With DFT (LDA), we obtain for magnesium mercury sulfide (MgHg2S3) in Cc, monoclinic an effective mass of electrons of 0.10 m_e.
Calculations on InAl3N3Sb in Cm, monoclinic with DFT (PBEsol) yield a mean atomic volume of 15.7 Å^3/atom.
Calculations on palladium silver sulfide (Pd5Ag2S) in I4mm, tetragonal with DFT (r2SCAN) yield a DOS within ~0.2 eV of E_F of 0.356 states/eV per atom, a G_VRH of 30.96 GPa, an E_VRH of 85.60 GPa, a C11 of 137.0 GPa, a C12 of 116.7 GPa and a C13 of 93.92 GPa.
With DFT (LDA), we obtain for Ca2Lu2O5 in P4/mmm an effective mass of electrons of 0.37 m_e.
With DFT (PBEsol), we obtain for scandium palladium antimonide (ScPd2Sb) in Immm, orthorhombic a DOS within ~0.4 eV of E_F of 0.284 states/eV per atom and a structural energy difference relative to the Fm-3m form of -12.14 meV/atom.
Calculations on Zr2Rh4NiPd intermetallic in Cmmm, orthorhombic with PET-OMat-S (machine-learned potential) yield a formation energy from the elements of -0.66 eV/atom.
Calculations on magnesium tin bromide (MgSnBr6) in R-3, rhombohedral with DFT (r2SCAN) yield a G_VRH of 16.54 GPa, an E_VRH of 40.83 GPa, a C11 of 41.70 GPa, a C12 of 10.50 GPa and a C13 of 18.55 GPa.
Calculations on zirconium platinum selenide (ZrPt2Se6) in C2/m, monoclinic (biaxially strained by +2.4% in the (001) plane) with rev-vdW-DF2 yield an energy relative to the unstrained structure of 5.624 meV/atom and a mean in-plane stress (negative in compression) of 1.669 GPa.
Calculations on GeSb3 in R-3m with hybrid DFT (HSE06) (remark: doubtful: it includes the strain energy of another functional's geometry) yield a formation energy from the elements of 0.11 eV/atom.
With MACE-MPA-0 (machine-learned potential), we obtain for Nb3Mo13 intermetallic in Amm2, orthorhombic a lowest zone-center optical phonon frequency (negative if imaginary) of 133.6 cm^-1.
Calculations on Sr3Al3Si2SbO14 in P321, trigonal (under biaxial strain of +1.5% in the (0001) plane, other dimensions fixed) with MACE-MPA-0 (machine-learned potential) yield an energy relative to the unstrained structure of 3.984 meV/atom and a mean in-plane stress (negative in compression) of 3.138 GPa.
Calculations on Hg2Zn6S7Se in P3m1 with DFT (PBEsol) yield a computed band gap of 0.74 eV.
With DFT (PBEsol), we obtain for Hf4Cu3 in I4/mmm a DOS within ~0.2 eV of E_F of 0.577 states/eV per atom.
With M06-SX, we obtain for lead lanthanum niobium oxide (Pb2LaNbO6) in C2/m, monoclinic a computed band gap of 3.17 eV.
Calculations on ordered Ga0.8Al0.2P in I-4m2, tetragonal (at a pressure of 3 GPa) with hybrid DFT (HSE06) yield a computed direct band gap of 2.228 eV and a median photon energy hν for optical transitions of 5.531 eV.
With DFT (PBEsol), we obtain for MnGe in P213 (-3% uniaxial strain along [001]) a DOS within ~0.2 eV of E_F of 0.761 states/eV per atom, a spin polarisation of the electronic states near the Fermi level of 11.11 %, a maximum local spin moment of 1.885 μB, an energy relative to the unstrained structure of 9.635 meV/atom and a uniaxial stress (tension positive) of -7.971 GPa. In experiments on unstrained MnGe (B20, P213), the ordered moment is 1.81 μB (for Mn, neutron powder diffraction).